Computed values

* Li8SrMgB4O12 (P2/m): DFT (PBE) density 2.546 g/cm³, mean distance to the nearest neighbour 1.631 Å, lattice constant a 8.274 Å, lattice constant b 3.413 Å, lattice constant c 9.305 Å, β of the conventional cell 91.73 °
* TaMo$_2$N$_3$ (tantalum molybdenum nitride) (P$\bar{3}$m1): DFT (PBEsol) density 11.39 g/cm³, mean distance to the nearest neighbour 2.174 Å, lattice constant a 2.857 Å, lattice constant c 17.11 Å
* ordered Mg$_{0.5}$Zn$_{0.5}$Te (R$\bar{3}$m): DFT (r2SCAN) density 5.729 g/cm³, mean distance to the nearest neighbour 2.905 Å, lattice constant a 4.126 Å, lattice constant c 20.34 Å, mean distance from the Mg site to its 6 nearest neighbours 2.963 Å
* CaNa$_4$CS (P$\bar{6}$m2): DFT (PBEsol) density 1.947 g/cm³, mean distance to the nearest neighbour 2.678 Å, lattice constant a 4.491 Å, lattice constant c 8.598 Å, mean distance from the Ca site to its 3 nearest neighbours 2.593 Å
* bcc copper: DFT (PBEsol) density 9.177 g/cm³, mean distance to the nearest neighbour 2.463 Å, lattice constant a 2.844 Å, shortest distance from Cu to another atom 2.463 Å; vs lab value: Cu (fcc, Fm-3m): density 8.94 g/cm³
* willemite-II silicon nitride: DFT (PBEsol) density 3.462 g/cm³, mean distance to the nearest neighbour 1.748 Å, lattice constant a 6.457 Å, shortest distance from Si to another atom 1.748 Å; vs lab value: Si3N4 (amorphous): density 3.1 g/cm³
* WSi$_2$C$_3$ (Imm2): DFT (PBE) density 6.699 g/cm³, mean distance to the nearest neighbour 1.916 Å, lattice constant a 3.058 Å, lattice constant b 9.635 Å, lattice constant c 4.645 Å, mean distance from the W site to its 4 nearest neighbours 2.078 Å
* TiGe (titanium germanide) (F$\bar{4}$3m): DFT (PBE) density 3.998 g/cm³, mean distance to the nearest neighbour 2.533 Å, lattice constant a 5.850 Å, mean distance from the Ti site to its 4 nearest neighbours 2.533 Å; vs lab value: TiGe (orthorhombic, Pmm2): density 5.86 g/cm³
* Au-In-Sn compound Au$_3$InSn (P2/m): DFT (PBEsol) density 12.91 g/cm³, mean distance to the nearest neighbour 2.766 Å, lattice constant a 5.771 Å, lattice constant b 4.736 Å, lattice constant c 7.761 Å, β of the conventional cell 91.92 °
* Sn2CoZnS4 (P4/mmm): DFT (PBEsol) density 4.376 g/cm³, mean distance to the nearest neighbour 2.341 Å, lattice constant a 4.422 Å, lattice constant c 9.510 Å, mean distance from the Sn site to its 8 nearest neighbours 3.046 Å
* GdNiSb (gadolinium nickel antimonide) (F$\bar{4}$3m): DFT (PBE) density 8.520 g/cm³, mean distance to the nearest neighbour 2.775 Å, lattice constant a 6.409 Å, mean distance from the Gd site to its 4 nearest neighbours 2.775 Å; vs lab value: a = 6.324 Å (powder)
* Ba-Cd-La compound BaCd$_4$La (F$\bar{4}$3m), +1.5% strain applied along the [001] axis: DFT (PBEsol) density 7.478 g/cm³, mean distance to the nearest neighbour 3.194 Å, shortest distance from La to its first shell of neighbours 3.561 Å, longest distance from La to its first shell of neighbours 3.741 Å, mean transverse strain -0.409 %
* tetranickel nitride (P$\bar{4}$3m), (001) plane strained biaxially by +1%: DFT (PBEsol) density 8.011 g/cm³, mean distance to the nearest neighbour 1.734 Å, shortest distance from Ni to its first shell of neighbours 1.734 Å, longest distance from Ni to its first shell of neighbours 1.734 Å, strain normal to the (001) plane -1.937 %
* A15 NiV$_3$: DFT (PBEsol) density 7.168 g/cm³, mean distance to the nearest neighbour 2.373 Å, lattice constant a 4.610 Å, mean distance from the Ni site to its 12 nearest neighbours 2.577 Å; vs lab value: a = 4.712 Å (Cr3Si type (A15))
* tantalum digermanide (I4/mmm): DFT (PBE) density 10.97 g/cm³, mean distance to the nearest neighbour 2.781 Å, lattice constant a 3.399 Å, lattice constant c 8.547 Å, mean distance from the Ta site to its 10 nearest neighbours 2.800 Å; vs lab value: TaGe2 (CrSi2 type, P6222): density 11.28 g/cm³ (pycnometric)
* ordered Hf$_{0.5}$Zr$_{0.5}$O$_2$ (I4$_1$/a): DFT (PBE) density 8.111 g/cm³, mean distance to the nearest neighbour 2.065 Å, lattice constant a 5.099 Å, lattice constant c 10.51 Å, shortest distance from Zr to another atom 2.082 Å
* ordered GaP$_{0.5}$As$_{0.5}$ (P3m1): DFT (PBEsol) density 4.774 g/cm³, mean distance to the nearest neighbour 2.387 Å, lattice constant a 3.910 Å, lattice constant c 12.89 Å, mean distance from the Ga site to its 4 nearest neighbours 2.402 Å
* Ti$_4$CN$_2$ (I4/mmm): DFT (PBEsol) density 5.080 g/cm³, mean distance to the nearest neighbour 2.069 Å, lattice constant a 4.211 Å, lattice constant c 8.534 Å, mean distance from the Ti site to its first shell of neighbours 2.103 Å
* Si3C5 (Cm): rev-vdW-DF2 density 2.587 g/cm³, mean distance to the nearest neighbour 1.592 Å, lattice constant a 11.83 Å, lattice constant b 3.015 Å, lattice constant c 5.206 Å, β of the conventional cell 93.69 °
* ScB$_3$N$_4$ (Imm2): PBE+D3(BJ) density 2.663 g/cm³, mean distance to the nearest neighbour 1.522 Å, lattice constant a 2.659 Å, lattice constant b 12.34 Å, lattice constant c 5.068 Å, mean distance from the Sc site to its 3 nearest neighbours 1.838 Å
* niobium pentoxide (Pmmn): PBE+D3(BJ) density 4.477 g/cm³, mean distance to the nearest neighbour 1.862 Å, lattice constant a 3.823 Å, lattice constant b 12.97 Å, lattice constant c 3.976 Å, mean distance from the Nb site to its 5 nearest neighbours 1.973 Å; vs lab value: Nb2O5 (phase not stated): density 4.47 g/cm³ (theoretical (fully dense))
* P$_4$As (I4/mmm): DFT (PBE) density 3.691 g/cm³, mean distance to the nearest neighbour 2.314 Å, lattice constant a 3.469 Å, lattice constant c 14.87 Å, mean distance from the P site to its first shell of neighbours 2.954 Å
* CsCl-type OsTi: DFT (PBEsol) density 13.79 g/cm³, mean distance to the nearest neighbour 2.651 Å, lattice constant a 3.061 Å, mean distance from the Ti site to its 8 nearest neighbours 2.651 Å; vs lab value: a = 3.081 Å (B2)
* WReS$_4$ (tungsten rhenium sulfide) (P$\bar{6}$m2): PBE+D3(BJ) density 8.021 g/cm³, mean distance to the nearest neighbour 2.402 Å, lattice constant a 3.153 Å, lattice constant c 11.98 Å, mean distance from the Re site to its 6 nearest neighbours 2.395 Å
* AuCNS (P6$_3$mc): DFT (PBEsol) density 5.141 g/cm³, mean distance to the nearest neighbour 1.514 Å, lattice constant a 4.050 Å, lattice constant c 11.60 Å, mean distance from the Au site to its first shell of neighbours 2.053 Å
* niobium dioxide (I4$_1$/amd): DFT (PBE) density 5.755 g/cm³, mean distance to the nearest neighbour 2.017 Å, lattice constant a 4.033 Å, lattice constant c 8.862 Å, mean distance from the Nb site to its 6 nearest neighbours 2.065 Å; vs lab value: NbO2 (I41/a): density 5.9 g/cm³ (X-ray)
* CaCdBr4 (P2/m): PBE+D3(BJ) density 4.294 g/cm³, mean distance to the nearest neighbour 2.823 Å, lattice constant a 6.302 Å, lattice constant b 4.098 Å, lattice constant c 7.070 Å, β of the conventional cell 90.35 °
* ordered SrZr$_{0.5}$Hf$_{0.5}$O$_3$ (C2/m): DFT (PBE) density 6.378 g/cm³, mean distance to the nearest neighbour 2.185 Å, lattice constant a 10.09 Å, lattice constant b 5.852 Å, lattice constant c 5.859 Å, β of the conventional cell 125.5 °
* MgY2GeO6 (P4/mmm): DFT (PBEsol) density 5.759 g/cm³, mean distance to the nearest neighbour 1.986 Å, lattice constant a 3.768 Å, lattice constant c 7.527 Å, mean distance from the Y site to its 12 nearest neighbours 2.671 Å
* Ta$_3$Ti$_2$C$_5$ (tantalum titanium carbide) (C2/m): DFT (r2SCAN) density 10.76 g/cm³, mean distance to the nearest neighbour 2.186 Å, lattice constant a 9.871 Å, lattice constant b 4.424 Å, lattice constant c 6.980 Å, β of the conventional cell 135.0 °
* half-Heusler ScNiSb (F-43m): DFT (PBEsol) density 6.823 g/cm³, mean distance to the nearest neighbour 2.612 Å, lattice constant a 6.032 Å, mean distance from the Sc site to its 4 nearest neighbours 2.612 Å; vs lab value: a = 6.076 Å (half-Heusler, MgAgAs type, 300 K, powder X-ray diffraction)
* zirconium nitride fluoride (F$\bar{4}$3m): DFT (PBEsol) density 6.029 g/cm³, lattice constant a 5.154 Å, mean distance from the Zr site to its 8 nearest neighbours 2.232 Å